First-principles data

- LiMgPdSn-type CoFeMnSi: GGA-PBEsol density of states within about 0.4 eV of the Fermi energy 0.650 states/eV per atom, spin polarization near the Fermi level 83.30 %, highest spin moment of any atom 2.576 Bohr magnetons, magnetocrystalline anisotropy energy (MAE, easy axis positive) 0.000 meV per atom, K_u 0.000 MJ/m³, atomic orbital magnetic moment (most magnetic element) 0.013 Bohr magnetons [experiment: ordered moment = 2.22 μB (polycrystal, for Mn, 295 K, XMCD sum rules)]
- BiZnTi₆ (P6̄m2), Sb_Bi defect, 1 in 6: HISS density of states within about 0.4 eV of the Fermi energy 0.630 states/eV per atom
- AlFe₆Si (P4/mmm): mBEEF density of states within about 0.4 eV of the Fermi energy 0.477 states/eV per atom, spin polarization near the Fermi level -24.54 %, highest spin moment of any atom 2.508 Bohr magnetons
- Ga₂Al₂CoRuSc₃ (Pm): GGA-PBEsol density of states within about 0.4 eV of the Fermi energy 0.564 states/eV per atom, ΔE_mix vs. P6̄ Sc₃RuCoGa₄ and P6̄ Sc₃RuCoAl₄ -25.62 meV per atom
- ReNb₈N₉ (Cm), close pair: GGA-PBEsol density of states within about 0.4 eV of the Fermi energy 0.281 states/eV per atom
- Hf4C3S (R-3m), neutral H interstitial, 32-atom cell: HSE06 density of states within about 0.4 eV of the Fermi energy 0.204 states/eV per atom
- W₂Nb₂S₇Se (P1): r2SCAN+D3(BJ)-ATM density of states within about 0.4 eV of the Fermi energy 0.457 states/eV per atom
- BaSi₆ (Cmcm): r²SCAN density of states within about 0.4 eV of the Fermi energy 0.304 states/eV per atom
- perovskite strontium ferrate(IV): r2SCAN+rVV10 density of states within about 0.4 eV of the Fermi energy 0.165 states/eV per atom, spin polarization near the Fermi level 11.11 %, highest spin moment of any atom 3.290 Bohr magnetons [experiment: ordered moment = 2.7 μB (cubic perovskite, for Fe, spiral order, near-stoichiometric oxygen)]
- A15 triniobium aluminide (Pm3̄n), Ru_Nb defect, 1 in 24: LDA density of states within about 0.4 eV of the Fermi energy 1.184 states/eV per atom
- Ti9NbZn2 (P4/mmm), Hf substituting for Ti (site 2 of 4), 1 in 18: LDA density of states within about 0.4 eV of the Fermi energy 1.337 states/eV per atom
- GaNb₃C (Cmcm), Hf_Nb defect (14-fold site), 1 in 18: r²SCAN density of states within about 0.4 eV of the Fermi energy 0.429 states/eV per atom